Compound	Symmetry	System	Functional	Remark	Result	experimental value
monoclinic lanthanum mercury hafnium arsenide LaHgHfAs3	P2_1/m	-	r2SCAN-L	-	density of states within about 0.4 eV of the Fermi energy 0.238 states/eV per atom	-
hexagonal Ba-Ga compound BaGa5	P6/mmm	-	OFR2	-	theoretical energy gap 0.00 eV	-
orthorhombic ordered In0.25Ga0.5Al0.25As	Pmm2	(001) in-plane biaxial strain of +1.6%, no out-of-plane cell relaxation	HSE06	without LO-TO splitting	highest-frequency Γ mode without LO–TO splitting 362 1/cm	-
monoclinic potassium cadmium lead oxide K2CdPbO4	P2/m	-	PBEsol	-	ΔEf -1.26 eV atom⁻¹	-
SrPbSb2O4Cl2	Amm2	-	PBEsol	doubtful	directionally averaged hole effective mass (harmonic mean) 2.804 mₑ	-
HfRu2B2	I4/mmm	at 4 GPa	r2SCAN-L	-	density of states within about 0.2 eV of the Fermi energy 0.610 states/eV per atom	-
YTlSe2	P63/mmc	-	TASK	-	electron band mass 0.45 mₑ	-
monoclinic ordered PbSnSeTe0.5S0.5	Cm	under uniaxial strain of -0.8% in the [010] direction	PET-OMAD-S (machine-learned potential)	-	minimum optical phonon frequency ω_min at the Γ point (imaginary modes negative) 34.22 1/cm	-
cubic tantalum(III) nitride (TaN)	Pm-3m	-	r2SCAN	-	mean atomic volume 12.6 Å^3/atom	TaN (P6/mmm): volume 11.31 Å³/atom (diffraction)
rutile chromium(IV) oxide	P4_2/mnm	-	HSE12	not the ground state	maximum site-projected spin moment 1.769 Bohr magnetons	-
cubic Ga2Si2O7	Fd-3m	-	MACE-MPA-0 (machine-learned potential)	-	longitudinal sound velocity vl (polycrystalline) 7.970 km/s; isotropic aggregate VS 3.661 km/s; Debye temperature from elastic wave velocities 592.9 K	-
orthorhombic AlB2As2Sb	Imm2	-	PBEsol	without LO-TO splitting	highest-frequency Γ mode without LO–TO splitting 640 1/cm	-
monoclinic barium magnesium telluride BaMgTe2	Cm	-	PBEsol+D3(BJ)	-	theoretical energy gap 1.24 eV	-
pyrochlore calcium pyrotantalate	-	-	LDA	-	ε∞ (isotropic average) 5.006; n_avg (long-wavelength limit, mean over directions) 2.237; double refraction (ne − no) 0.000	-
Cd4Zn3S6Se	R3m	-	Stillinger-Weber (force field)	without LO-TO splitting	highest-frequency Γ mode without LO–TO splitting 445 1/cm	-
LiCd2AlSe4	I-4	at 8 GPa	r2SCAN	-	minimum optical phonon frequency ω_min at the Γ point (imaginary modes negative) 32.73 1/cm; ε∞ (isotropic average) 5.539; n_avg (long-wavelength limit, mean over directions) 2.353; double refraction (ne − no) -0.043	-
monoclinic BAl3P3As	Pm	-	GFN1-xTB (tight binding)	-	Voigt–Reuss–Hill shear modulus 39.12 GPa; modulus of elasticity (Hill average) 101.3 GPa; Poisson's ratio νH in the Hill approximation 0.295; empirically predicted hardness HV 5.908 GPa; longitudinal sound velocity vl (polycrystalline) 6.897 km/s; isotropic aggregate VS 3.719 km/s	-
Ni3InSn2	P6/mmm	-	vdW-DF-cx	-	density of states within about 0.2 eV of the Fermi energy 0.404 states/eV per atom; Voigt–Reuss–Hill shear modulus 54.92 GPa; modulus of elasticity (Hill average) 142.6 GPa; single-crystal elastic constant C11 183.7 GPa; single-crystal elastic constant C12 90.15 GPa; single-crystal elastic constant C13 67.81 GPa	-
K3NbO4	Imm2	on the lattice of Tl3NbO4	r2SCAN	-	minimum optical phonon frequency ω_min at the Γ point (imaginary modes negative) -107.3 1/cm; ε∞ (isotropic average) 2.492; n_avg (long-wavelength limit, mean over directions) 1.579	-
cubic scandium copper oxide Sc3CuO	Pm-3m	-	vdW-DF-C09	-	ΔEf -1.42 eV atom⁻¹	-
wurtzite zinc monosulfide	P6_3mc	under uniaxial strain of -1.2% in the [11-20] direction	MS-PBEl	-	E(ε) − E(0) 1.063 meV/atom; uniaxial stress (tension positive) -1.381 GPa	-
triclinic ZnGa2SSe3	P1	-	PET-OMat-S (machine-learned potential)	-	ΔEf -0.66 eV atom⁻¹	-
CdCrSn	P4/nmm	-	TASK	-	magnetic moment 0.00 μB/atom	-
rhombohedral B4P2AsSb	R3m	-	r2SCAN	-	theoretical energy gap 0.47 eV	-